PBEsol+DMFT predicts that Nb₃Ag₂ in Fmmm has a calculated E_gap of 0.00 eV. r²SCAN gives Y₂RhSn in P2₁/m a calculated E_gap of 0.00 eV. HSEsol gives the (001) surface of LaTaO4 in I41/a (11.5 Å film) a calculated E_gap of 5.89 eV. When AgCuIn2Se4 (alloy, I-42d) is measured, the band gap is 1.14 eV (film, optical absorption). HSE predicts that the AgCuIn₂Se₄ (1 0 0) surface in I4̄2m (t_film = 11.8 Å) has a calculated E_gap of 0.98 eV.